Simulation summary

WMo [Amm2], (010) surface, 4.4 Å film
functional: AM05
remark: doubtful
density of states within about 0.2 eV of the Fermi energy: 0.901 states/eV per atom

(001) Ta2MoO6 surface [P4_2/mnm, no. 136], d_slab = 8.5 Å
functional: DFT (r2SCAN)
nearest-neighbor distance averaged over all atoms: 1.961 Å
film thickness t from the outermost nuclear positions: 7.198 Å
minimum atomic pair distance r_min: 1.914 Å

TaAl [P6_3/mmc, no. 194]
functional: DFT (r2SCAN)
unit cell dimension a: 2.923 Å
unit-cell edge length c: 9.216 Å
density: 10.13 g cm⁻³
nearest-neighbor distance averaged over all atoms: 2.856 Å
minimum atomic pair distance r_min: 2.856 Å

(100) LaAu2Ag2 surface [I4/mmm, no. 139], d_slab = 8.0 Å
functional: PET-OMAD-S (machine-learned potential)
γ_surf: 1.07 J/m2

SnGeSi4C4 [Cm, no. 8]
functional: DFT (r2SCAN)
ΔH_f: 0.15 eV/atom

RbAmO2F2 [R-3m], (11-20) surface, 4.2 Å film
functional: hybrid DFT (HSE06)
electron affinity (EA): 2.52 eV

Ga2TeSe [Pnma, no. 62], free-standing 2D crystal, layer count 2
functional: r2SCAN+D3(BJ)
remark: doubtful: the result may have an error that comes from the set-up or the analysis
conduction-band effective mass: 0.22 m0

SiGe [Pmm2, no. 25]
functional: hybrid DFT (HSE06)
calculated width of the largest electronic gap close to E_F: 1.052 eV
calculated gap between the highest occupied and lowest unoccupied levels: 1.052 eV
experimental value: Si0.5Ge0.5 (alloy, amorphous): optical gap = 1.43 eV (film, hydrogenated a-Si,Ge:H, about 50 at.% Ge, magnetron sputtered, Tauc plot)

(010) HfRh6Al5 surface [Cmmm, no. 65], d_slab = 12.6 Å
functional: DFT (PBEsol)
γ_surf: 2.00 J/m2

La2SeS3 [Imm2, no. 44]
functional: DFT (r2SCAN)
conduction-band effective mass: 0.49 m0

(001) ScFe4Si2 surface [P4_2/mnm, no. 136], d_slab = 9.3 Å
functional: DFT (PBEsol)
electron work function: 4.70 eV

Sr3AuSn3 [P-1, no. 2], neutral V_Sr (7-fold site), supercell size: 28 atoms
functional: DFT (PBEsol)
density of states within about 0.4 eV of the Fermi energy: 0.413 states/eV per atom

In4AlP3SbAs [Cm, no. 8]
functional: MACE-MPA-0 (machine-learned potential)
ΔH_f: -0.24 eV/atom

Na5GaGe2 [P2_1/m, no. 11], neutral Ga_Na (12-fold site), 32-atom supercell, elemental reference states
functional: DFT (LDA)
remark: doubtful: it includes the strain energy of another functional's geometry
energy of formation: 0.85 eV

TaW2Mo [F-43m], (110) surface, 4.5 Å film
functional: EAM (force field)
γ_surf: 2.33 J/m2

Ca2Nb2O7 [C2/m, no. 12]
functional: DFT (PBEsol)
minimum optical phonon frequency ω_min at the Γ point (imaginary modes negative): 78.65 cm^-1

Ru2NiAgAl6 [Amm2, no. 38]
functional: OFR2
density of states within about 0.4 eV of the Fermi energy: 0.207 states/eV per atom

(10-10) ScGaAl2O6 surface [P-3m1, no. 164], d_slab = 10.9 Å
functional: PET-MAD-S 1.6 (machine-learned potential)
γ_surf: 1.35 J/m2

SrPd3CuB [P6/mmm]
functional: hybrid DFT (HSE06)
density of states within about 0.4 eV of the Fermi energy: 0.237 states/eV per atom

SnBiSbTe4 [P2/m, no. 10]
functional: r2SCAN+rVV10
calculated lowest direct bandgap: 0.525 eV

ZrSn2S3Se3 [P3m1], Cl substituting for S (site 3 of 3), 1 in 12
functional: r2SCAN+D3(BJ)
unit cell dimension a: 3.755 Å
unit-cell edge length c: 18.25 Å
mean dopant–neighbour distance over the 3 closest atoms: 2.776 Å
change in average atomic volume: 0.668 %

CuGe2P3 [Imm2, no. 44]
functional: DFT (PBEsol)
Debye temperature derived from elastic moduli: 425.3 K
experimental value: CuGe2P3 (alloy, F-43m): Debye temperature = 429 K (from elastic constants, quoted from the elastic-constant study of Tu Hailing et al.)

Sc5As4Se [I4/m], (110) surface, 6.0 Å film
functional: DFT (r2SCAN)
density of states within about 0.2 eV of the Fermi energy: 0.391 states/eV per atom

Ba4CaF10 [I4/m]
functional: PET-MAD-S 1.6 (machine-learned potential)
G_Hill: 27.05 GPa
Young's modulus E in the Hill approximation: 71.09 GPa
c11: 98.90 GPa
c12: 45.44 GPa
c13: 45.85 GPa
c33: 102.3 GPa

A15 Nb3Ge, Na_Nb, substituted fraction x = 1/24
functional: SCAN+rVV10
density of states within about 0.4 eV of the Fermi energy: 0.871 states/eV per atom

(100) CrRu3 surface [Imm2, no. 44], d_slab = 6.7 Å
functional: DFT (r2SCAN)
remark: doubtful
nearest-neighbor distance averaged over all atoms: 2.566 Å

MgSc14Hf [P4/mmm, no. 123], neutral V_Sc (site 1 of 5), supercell size: 32 atoms
functional: DFT (r2SCAN)
mean outward displacement of first-shell atoms from the defect site: 0.011 Å
largest displacement of a host atom: 0.082 Å

(11-20) MgLa2HfO6 surface [R-3, no. 148], d_slab = 5.7 Å
functional: vdW-DF-C09
ionization energy: 5.42 eV

(100) CsNaSb surface [I4/mmm, no. 139], d_slab = 5.5 Å
functional: hybrid DFT (HSE06)
calculated lowest direct bandgap: 0.176 eV

Zr3Ti3Sn2Si [P-62m, no. 189], Mn_Zr, substituted fraction x = 1/9
functional: hybrid DFT (HSE06)
remark: doubtful
energy of substitution: 1.74 eV

double hexagonal close-packed FeH, Co_Fe (site 1 of 2), 6.25% Co doping
functional: hybrid DFT (HSE06)
density of states within about 0.4 eV of the Fermi energy: 0.185 states/eV per atom
spin polarization near the Fermi level: -57.58 %
M_tot per cell: 44.65 μ_B
maximum site-projected spin moment: 2.954 μ_B

(001) Mg2GaAl2 surface [P2/m, no. 10], d_slab = 20.7 Å
functional: DFT (r2SCAN)
remark: doubtful
γ_surf: 0.98 J/m2